Crystal  Space group  System  lab value  Theory  Remark  Result
G-phase Al16Co7Ti6  -  neutral cobalt vacancy (V_Co) (site 1 of 2), simulation box of 29 atoms  -  N12  -  DOS near EF (about ±0.4 eV) 0.661 states/eV per atom
Mo3W4Ta4  #12  (110) facet, 8.9 Å thick  -  PBEsol  -  DOS near EF (about ±0.2 eV) 0.781 states/eV per atom
Pd2In3  P-3m1  Ti substituting for In (11-fold site), 16.7% Ti  -  MN15-L  -  DOS near EF (about ±0.4 eV) 0.421 states/eV per atom
NbMo3Se6Te2  P1  Cl substituting for Se (site 1 of 6), 1 in 12  -  r²SCAN+D3(BJ)  -  DOS near EF (about ±0.4 eV) 0.472 states/eV per atom
layered perovskite NiK2F4  -  (001) facet, 6.5 Å thick  -  LDA+U+SOC  not the ground state; doubtful: it includes the strain energy of another functional's geometry  surface energy σ 0.27 J m-2
Hf2Ta3Mo3C8  P1  neutral Ta-on-Hf antisite (site 1 of 2), 32-atom cell  -  HSE06  doubtful: the cells may differ in a second way, such as a distortion that only some of them made, so their differences needn't come from the stated change  DOS near EF (about ±0.4 eV) 0.203 states/eV per atom
AlZn2Pt5  #55  (100) facet, 10.8 Å thick  -  r2SCAN  -  surface energy σ 1.93 J m-2
PtB  #69  -  PtB (P63/mmc): volume 9.91 Å³/atom (diffraction)  MACE-MPA-0 (machine-learned potential)  -  mean atomic volume 13.8 Å³/atom
GaIn2Mg5  #12  neutral magnesium self-interstitial (Mg_i), 32-atom cell, μi = μi(pure element)  -  r2SCAN  -  ΔEf 0.87 eV
GaAl4As2Sb3  I-4m2  (100) surface, 4.2 Å film  -  HISS  doubtful: it includes the strain energy of another functional's geometry  surface energy σ 0.58 J m-2
GaRh6Sc5  #71  (001) facet, 6.7 Å thick  -  GAM  doubtful: it includes the strain energy of another functional's geometry  surface energy σ 1.79 J m-2
Cu2Hf  #139  manganese-for-hafnium substitution (Mn_Hf), on 1 of 9 sublattice sites  -  r2SCAN  -  substitution energy E_sub 0.21 eV
K3BP2  #15  -  a = 9.362, b = 8.894, c = 9.013 Å (on the paper's own axes); K3BP2 (monoclinic): density 1.802 g/cm³ (single crystal, X-ray density)  HSE06  -  lattice parameter along the a axis 9.456 angstrom; length of lattice vector b 8.905 angstrom; lattice parameter c 8.923 angstrom; crystallographic density Dx 1.795 g/cc; nearest-neighbor distance averaged over all atoms 2.454 angstrom; angle between the a and c axes of the conventional cell 110.6 degrees
AlGaAgNaO4  #82  -  -  MACE-MPA-0 (machine-learned potential)  -  compression modulus 85 GPa
Cu2Ag5  #139  (101) facet, 11.3 Å thick  -  r²SCAN+SOC  -  vacuum work function 4.25 eV
SnNiMn  #194  (11-20) facet, 8.6 Å thick  -  PBEsol  -  vacuum work function 4.66 eV
ZnPt2Fe  #123  (110) facet, 5.9 Å thick  -  rVV10+SOC  -  vacuum work function 5.15 eV
LiMnPO5  P-1  neutral O vacancy (site 4 of 5), 32-atom cell  -  HSE06  -  calculated widest DOS gap near the Fermi level EF 2.743 eV; calculated E_gap (HOMO-LUMO) 2.743 eV; net μ_spin per cell 0.000 μ_B; highest spin moment of any atom 3.323 μ_B
InZrSc2  -  film with its surfaces parallel to the (100) planes, ~13 Å thick ({110} of the parent tetragonal lattice), outermost Sc replaced by Li  -  HSE06  -  calculated band gap 0.00 eV
Mo8W2Nb  #12  (110) facet, 8.3 Å thick  -  HSE06  -  calculated band gap 0.00 eV
ScW2Fe9  R-3m  neutral W vacancy, 36-atom cell, from the pure elements  -  SevenNet-l3i5 (machine-learned potential)  -  ΔEf 2.62 eV
AlGaIn2As4  #160  neutral aluminum antisite on the indium site (Al_In) (site 1 of 2), simulation box of 32 atoms  -  HSE06  -  calculated widest DOS gap near the Fermi level EF 0.877 eV; calculated E_gap (HOMO-LUMO) 0.877 eV
Al2Fe3  #43  -  -  r2SCAN  doubtful: it includes the strain energy of another functional's geometry  heat of formation -0.15 eV per atom
AgInTe2  P3m1  (11-20) surface, 6.8 Å film  -  PBEsol  -  nearest-neighbor distance averaged over all atoms 2.716 angstrom; slab thickness between the outermost nuclei 5.257 angstrom; shortest interatomic contact 2.663 angstrom